First-principles data

[HSE06+D3] rhombohedral SnCu2Cl6 (#148), 2D sheet, 1L: calculated Eg (direct) = 2.453 eV
[r²SCAN+D3(BJ)-ATM] trigonal InGeS3 (#162), 2D sheet, 4L: calculated Eg (direct) = 2.129 eV
[HSEsol] InGa4N2As3 (R3m), (11-20) surface, 5.6 Å film (remark: doubtful: the cell's symmetry or starting geometry may have kept it from a lower structure): calculated Eg (direct) = 1.247 eV
[HSE12s] monoclinic Sn2ZrSSe5 (#8), 2D sheet, 2L: calculated Eg (direct) = 1.449 eV
[HISS+SOC] orthorhombic AlYN2 (010) (#33), 10.5 Å thick film: calculated Eg (direct) = 3.491 eV
[rSCAN] arsenopyrite-type rhodium diphosphide: calculated Eg (direct) = 0.830 eV
[r²SCAN] tetragonal NaCsPo (100) (#129), 5.4 Å thick film: calculated Eg (direct) = 1.889 eV
[rVV10] monoclinic Pb2CaBr6 (#12), 2D sheet, 2L: calculated Eg (direct) = 3.031 eV
[HSE12] monoclinic HfCu2S2Se (#12): calculated Eg (direct) = 2.186 eV
[LDA] monoclinic Mo2WSe4Te2 (#8), 2D sheet, 2L: calculated Eg (direct) = 0.925 eV
[HSE06] trigonal AlInBP3 (11-20) (#156), 3.7 Å thick film: calculated Eg (direct) = 2.268 eV
[HSE06] orthorhombic Cd3S2Te (#43): calculated Eg (direct) = 1.627 eV
[PBEsol] monoclinic ZrTl4Te4 (#12): calculated Eg (direct) = 0.260 eV
[LDA] orthorhombic sodium fluoroborate (100), 10.2 Å thick film: calculated Eg (direct) = 7.832 eV
[HLE16] trigonal Zn2SrP2 (11-20) (#164), 6.1 Å thick film: calculated Eg (direct) = 1.891 eV [experiment: bulk Zn2SrP2 (P-3m1): smallest direct gap 1.89 eV (powder, diffuse reflectance)]
[HSE06] SrHF (P4/nmm): calculated Eg (direct) = 3.998 eV